Calculated properties

[HSE06+D3, Reuss's bound, as under hydrostatic pressure] 1T-VSe2: bulk modulus = 46 GPa; vs measured: bulk modulus 46.5 GPa (1T trigonal, 300 K, high-pressure powder x-ray diffraction)
[RPBE] beta-Ga2O3 in C2/m: a-axis lattice constant = 12.599 Å, b-axis length = 3.108 Å, c = 5.928 Å, angle between the a and c axes = 103.68 deg; vs measured: a = 12.219, b = 3.04, c = 5.805 Å (monoclinic beta, ceramic, powder XRD, on the paper's own axes)